DFT results

Calculations on YInSe₃ [R3m] with r²SCAN+rVV10 yield a net magnetic moment of 0.00 μB/atom.
Calculations on a (0001)-oriented SrPdTeO₆ surface [P312] with r2SCAN yield an ionization energy of 4.00 eV.
With r2SCAN, we obtain for MnGa₂ [P4/mmm] a density of 6.71 g/cm³, an energy above competing phases of 25 meV/atom, a cohesive energy of 3.13 eV/atom and a states at Fermi level of 0.38 per eV per atom.
With r2SCAN, we obtain for Sr₁₆BiSc₁₅O₄₀ [Cm] a density of 4.59 g/cm³, an energy above competing phases of 87 meV/atom and a cohesive energy of 6.16 eV/atom.
Calculations on Ca3CdO4 [Cmmm] with HSE06+D3 yield a computed band gap of 4.41 eV.
With r²SCAN+rVV10, we obtain for NaSn₂Se₃ [C2/m] a bulk modulus of 46 GPa.
Calculations on a (110)-oriented double perovskite Ba₂MgMoO₆ surface with r²SCAN+U yield an ionization energy of 5.60 eV.
Calculations on Dy₄Sb₃ [I4̄3d] with r2SCAN yield a volume of 27.4 Å³/atom.
With the study of adsorption in HSE06 (starting from r²SCAN's structures), we obtain for the (001) facet of molybdenum borosilicide (T2) an adsorption energy of H by HSE06 of -0.77 eV, an adsorption energy of N by HSE06 of -1.97 eV and an adsorption energy of H less that of N by HSE06 of 1.20 eV.
With r2SCAN, we obtain for Ni2Co3O8 [C2/m] a bulk modulus of 183 GPa.
Calculations on ScZr₉Al₂ [P4/mmm] with r2SCAN yield an energy of the cheapest swap of two unlike atoms of 0.08 eV.
With r²SCAN+rVV10, we obtain for SrYBiSe4 [P2/m] a bulk modulus of 43 GPa.
With LDA, we obtain for zinc-blende indium antimonide a mean surface energy of the equilibrium shape of 0.539 J/m², a flatness of the equilibrium shape of 1, an elongation of the equilibrium shape of 1, a sphericity of the equilibrium shape of 0.95 and a formation energy of a 5 nm particle of 0.056 eV per atom.
With the study of a defect (r²SCAN+rVV10, against HSE06's band edges), we obtain for a substitutional Sb impurity at the Sn site in SnPOF₇ [Pbca] a defect's formation energy in mid-gap, under the growth that favours it of 0.16 eV.
Experimentally, ZnSb2O4 (P42/mbc) has a volume of 15.28 Å³/atom (diffraction). Calculations on ZnSb2O4 [P42/mbc] with r2SCAN yield a volume of 15.6 Å³/atom.
Calculations on hexagonal YGaO₃ [P6₃cm] with G0W0 from r²SCAN yield a computed excess of the least direct gap over the band gap by G0W0, before the exciton of 0.00 eV.
With r2SCAN, we obtain for Cu₂MnTe₂ [P3̄m1] (elements: metals) (remark: relaxed again into space group P2/c) an energy of the cheapest swap of two unlike atoms of 0.34 eV.
Calculations on a neutral Te vacancy in La₂InTe [R3̄m] (Te-rich conditions) with r²SCAN+rVV10 yield a formation energy of 4.62 eV.
Calculations on zinc-blende ZnSe [F4̄3m] with r²SCAN, with the LDA for the positron yield a positron lifetime in the perfect crystal of 234 ps.
With r2SCAN, we obtain for a (130)-oriented Hf₃PN surface [Cmcm] a surface energy of 1.61 J/m2.
Calculations on Mg16Ta7NbN24 [Pm] with r²SCANh yield a formation energy of -1.27 eV/atom.
Calculations on KAlTe₂ [C2/c] with HSE06 yield a computed least direct gap of 2.84 eV.
Calculations on a (001)-oriented Mg₂TeO₅ surface [Cmcm] with r2SCAN yield a surface energy of 0.86 J/m2.
Calculations on Au₃Zn (R2) with RPBE yield an adsorption energy of H by RPBE of 0.24 eV, an adsorption energy of OH by RPBE of 0.53 eV and an adsorption energy of H less that of OH by RPBE of -0.30 eV.